Simulation summary

When γ-titanium monoaluminide (+2% uniaxial strain along [110]) is calculated with PBEsol, the lattice parameter along the a axis is 2.812 Å, the c is 4.020 Å, the calculated density is 3.912 g/cm3, the mean nearest-neighbour (NN) spacing is 2.808 Å, the shortest bond length from Al to its first coordination sphere is 2.808 Å and the d_max from Al to its first coordination shell is 2.846 Å. Experiment gives TiAl (tetragonal P4/mmm) a = 2.831, c = 4.067 Å (phase in multiphase Ta-doped Ti-Al alloy, XRD Rietveld refinement). Experiment gives unstrained TiAl (γ, tetragonal, P4/mmm) a density of 3.84 g/cm³.
We ran PBEsol on B1 scandium monophosphide and found that its lattice parameter along the a axis is 5.247 Å, its calculated density is 3.492 g/cm3, its mean nearest-neighbour (NN) spacing is 2.623 Å and its average distance between P and its 6 nearest neighbours is 2.623 Å. Experiment gives ScP (Fm-3m) a = 5.309 Å (NaCl type, 298 K) and a density of 3.365 g/cm³ (NaCl type, powder, x-ray density).
We ran r2SCAN on TiSiC2 (P3m1, No. 156) and found that its lattice parameter along the a axis is 3.237 Å, its c is 5.143 Å, its calculated density is 3.557 g/cm3, its mean nearest-neighbour (NN) spacing is 1.916 Å, its shortest bond length from Ti to its first coordination sphere is 1.974 Å and its d_max from Ti to its first coordination shell is 2.115 Å.
We ran PBEsol on L12 scandium trialuminide (Pm-3m, No. 221) and found that its lattice parameter along the a axis is 4.074 Å, its calculated density is 3.092 g/cm3, its mean nearest-neighbour (NN) spacing is 2.881 Å and its average distance between Al and its 12 nearest neighbours is 2.881 Å. As measured, it has a = 4.103 Å (L12 ordered cubic, 300 K) and a density of 3.032 g/cm³ (X-ray density).